Calculated properties

VMo$_2$ [#139], neutral vacancy on the molybdenum sublattice, 27-atom cell / PBEsol+DMFT / largest persistent d-electron local moment in the paramagnet: 0.249 μ_B / largest instantaneous d-shell magnetic moment: 1.864 μ_B
CuZr2Sb3 [P-4m2] / r²SCAN / a-axis lattice constant: 3.928 angstrom / lattice parameter c: 8.631 angstrom; vs measured: a = 3.94 Å (powder X-ray diffraction)
HfZrB4 [P6/mmm], Na substituting for Zr, 1 in 4 / r2SCAN+D3(BJ)-ATM / ΔE$_{sub}$: 4.46 eV
AgCuIn$_2$Se$_4$ [#121], (100)-oriented surface, 5.9 Å film / r²SCAN / EA: 4.83 eV
Hf$_4$RuZn$_3$ [#123] / GGA-PBEsol / DOS within ~0.2 eV of E$_F$: 0.394 states/eV per atom / Voigt–Reuss–Hill shear modulus: 59.36 GPa / Young's modulus E in the Hill approximation: 156.5 GPa / c$_{11}$: 203.1 GPa / c$_{12}$: 118.1 GPa / c$_{13}$: 120.9 GPa
HfNb6Mo2 [C2/m], (001) surface, 9.3 Å film / HSE / computed band-gap energy: 0.00 eV
ZrNb$_5$N$_6$ [#187], oxygen substituting for nitrogen (site 1 of 3), 1 in 24 / SevenNet-0 (machine-learned potential) / ΔE$_{sub}$: -1.37 eV
Pd$_{12}$GaSb$_3$ [#123], neutral gallium-on-palladium antisite (site 1 of 5), 32-atom cell, from the pure elements / PET-OMAD-S (machine-learned potential) / defect formation enthalpy ΔH$_f$: -0.27 eV
Ag$_2$HgSiS$_4$ [#31] / PET-OMat-S (machine-learned potential) / Voigt–Reuss–Hill shear modulus: 16.96 GPa / Young's modulus E in the Hill approximation: 45.99 GPa / highest Gamma-point phonon wavenumber of the calculated cell: 489.8 cm^-1 / Poisson's ratio (Hill): 0.356 / polycrystalline longitudinal elastic wave velocity v$_l$: 3.826 km s⁻¹ / v$_t$ (polycrystal): 1.811 km s⁻¹
HfPt$_2$Cu [#139], (100)-oriented surface, 4.0 Å film / HSE (remark: doubtful) / DOS within ~0.2 eV of E$_F$: 0.535 states/eV per atom
MgRh$_2$In [#225] / LDA / computed band-gap energy: 0.00 eV
CaZn [#194], lithium substituting for zinc (site 2 of 2), 1 in 16 / HSE / DOS within ~0.4 eV of E$_F$: 0.630 states/eV per atom